Calculated properties

Crystal, Space group, System, Method, Ionization potential (IP) [eV], experiment
rutile SnO2, P42/mnm, "(110) surface, 10.1 Å film", HSE06@PBE, 8.59, "SnO2 (rutile, P42/mnm): ionisation energy 8.5 eV"